DFT results

With DFT-PBEsol, we obtain for La8N4S3Se3 (space group Pm) (-2.25% biaxial strain in the (001) plane, other dimensions held) a m_e* of 0.82 m0.
Calculations on LiRh2Si2 (space group P4/mbm) with DFT (r2SCAN) yield a volume per atom of 13.4 Å³ per atom.
Calculations on Zr2GeO3 (space group P-6m2) with DFT (LDA) yield a volume per atom of 12.9 Å³ per atom.
Calculations on GaLiC (space group F-43m) with DFT-PBEsol yield a lowest zone-center optical phonon frequency (negative if imaginary) of 447.9 cm⁻¹.
Calculations on NbTaNa2O6 (space group P4/mmm) with DFT-PBEsol (remark: without LO-TO splitting) yield a maximum zone-center phonon frequency (no LO-TO splitting) of 882 cm⁻¹.
With DFT-PBEsol, we obtain for simple cubic silicon a volume per atom of 16.0 Å³ per atom. Measurements on Si (Fd-3m) find a volume of 20.02 Å³/atom (298 K, diffraction).
With DFT (LDA), we obtain for In2GaAl2N5 (space group Cm) a volume per atom of 12.2 Å³ per atom.
With rev-vdW-DF2, we obtain for ZrSnSSe3 (space group P3m1) (-1.2% biaxial strain in the (0001) plane) an energy difference ΔE with respect to the unstrained lattice of 3.133 meV atom⁻¹ and a mean biaxial stress (tension positive) of -1.651 GPa.
Calculations on VAgKF6 (space group F-43m) with PET-OMat-S (machine-learned potential) yield a longitudinal acoustic velocity (polycrystalline average) of 3.944 km/s, a S-wave velocity of the polycrystalline material of 1.810 km/s and a Debye temperature from elastic constants of 232.2 K.
With DFT-PBE, we obtain for NiSmSi3 (space group Cmmm) a volume per atom of 16.9 Å³ per atom.
Calculations on CdZnSSe (space group P3m1) with HSE06@PBE yield a calculated electronic band gap of 2.19 eV. When Cd0.5Zn0.5S0.5Se0.5 (wurtzite, P63mc) is measured, the band gap is 2.43 eV (film, 300 K, optical transmission).
Calculations on Sn4CuAu3 (space group P2/m) with DFT (r2SCAN) yield a volume per atom of 21.9 Å³ per atom.
With DFT-PBE, we obtain for Ti3SrBa2O9 (space group P4/mmm) (-0.5% uniaxial strain along [001]) a calculated electronic band gap of 1.79 eV.
Calculations on Ga3P2Sb (space group P3m1) with DFT (r2SCAN) yield a calculated electronic band gap of 0.00 eV. As measured, Ga3P2Sb (alloy, F-43m) has a band gap of 1.65 eV (film).
Calculations on Cu2Mg3O5 (space group I4/mmm) with DFT-PBEsol yield an E_f of -1.87 eV/atom.
With DFT (r2SCAN), we obtain for ordered NiGe0.25Si0.75 (space group R3) a volume per atom of 11.5 Å³ per atom.